{"compound": "ScZnPS", "space_group": "#186", "method": "hybrid DFT (HSE06)", "calculated smallest direct gap [eV]": 2.27}
{"compound": "CNI", "space_group": "#160", "method": "HSE06+D3", "calculated smallest direct gap [eV]": 5.72, "mass density [g/cm^3]": 3.37, "energy above the lowest-energy combination of other phases [meV atom⁻¹]": 631}
{"compound": "Sb2C6AsF9", "space_group": "#1", "method": "r2SCAN+rVV10", "calculated smallest direct gap [eV]": 0.08}
{"compound": "LuScSnI2", "space_group": "#10", "method": "hybrid DFT (HSE06)", "calculated smallest direct gap [eV]": 0.22}
{"compound": "BaLaBr5", "space_group": "#11", "method": "hybrid DFT (HSE06)", "calculated smallest direct gap [eV]": 4.18}
{"compound": "MgBe2BP3O12", "space_group": "#5", "method": "hybrid DFT (HSE06)", "calculated smallest direct gap [eV]": 7.95, "mass density [g/cm^3]": 2.62, "energy above the lowest-energy combination of other phases [meV atom⁻¹]": 36}
{"compound": "Na2TiO2S", "space_group": "#15", "method": "hybrid DFT (HSE06)", "calculated smallest direct gap [eV]": 3.89}
{"compound": "Mn2WO6", "space_group": "#163", "method": "r2SCAN+rVV10", "calculated smallest direct gap [eV]": 0.77}
{"compound": "rhombohedral perovskite CsGeI3", "method": "hybrid DFT (HSE06)", "calculated smallest direct gap [eV]": 1.41, "experimental value": "band gap = 1.6 eV"}
{"compound": "RbCrTi3O8", "space_group": "#1", "method": "hybrid DFT (HSE06)", "calculated smallest direct gap [eV]": 3.72}
{"compound": "KAlMo2O8", "space_group": "#164", "method": "DFT (r2SCAN)", "calculated smallest direct gap [eV]": 4.36}
{"compound": "Cs2GaSbBr6", "space_group": "#225", "method": "hybrid DFT (HSE06)", "calculated smallest direct gap [eV]": 0.50}
{"compound": "Rb2MgS2", "space_group": "#72", "method": "HSEsol", "calculated smallest direct gap [eV]": 4.00, "mass density [g/cm^3]": 2.94, "energy above the lowest-energy combination of other phases [meV atom⁻¹]": -36}
{"compound": "Cd2GeO4", "space_group": "#122", "method": "DFT (r2SCAN)", "calculated smallest direct gap [eV]": 1.68}
{"compound": "NaLa(O2)2", "space_group": "#88", "method": "DFT (r2SCAN)", "calculated smallest direct gap [eV]": 3.79}
{"compound": "Ba2CaF6", "space_group": "#225", "method": "hybrid DFT (HSE06)", "calculated smallest direct gap [eV]": 8.04, "mass density [g/cm^3]": 4.73, "energy above the lowest-energy combination of other phases [meV atom⁻¹]": 307}
{"compound": "CsRbPdI6", "space_group": "#216", "method": "HSEsol", "calculated smallest direct gap [eV]": 0.62, "mass density [g/cm^3]": 5.11, "energy above the lowest-energy combination of other phases [meV atom⁻¹]": 18}
{"compound": "KFeTeO6", "space_group": "#74", "method": "r2SCAN+rVV10", "calculated smallest direct gap [eV]": 1.05}
{"compound": "Lu2O2IF", "space_group": "P4/nmm", "method": "HSEsol", "calculated smallest direct gap [eV]": 4.87, "calculated E_gap with SO coupling [eV]": 3.97, "mass density [g/cm^3]": 8.35, "energy above the lowest-energy combination of other phases [meV atom⁻¹]": 22}
{"compound": "CaCl2", "space_group": "#60", "method": "hybrid DFT (HSE06)", "calculated smallest direct gap [eV]": 7.17, "experimental value": "CaCl2 (Pnnm): band gap = 10.5 eV (single crystal, XPS and quantum yield)"}
{"compound": "I2O5", "space_group": "#7", "method": "DFT (r2SCAN)", "calculated smallest direct gap [eV]": 3.56}
{"compound": "TaTe2Br6", "space_group": "#2", "method": "hybrid DFT (HSE06)", "calculated smallest direct gap [eV]": 1.61}
{"compound": "Pb2MnNbO6", "space_group": "#14", "method": "r2SCAN+rVV10", "calculated smallest direct gap [eV]": 1.06}
{"compound": "TlIBr", "space_group": "#139", "method": "hybrid DFT (HSE06)", "calculated smallest direct gap [eV]": 2.60}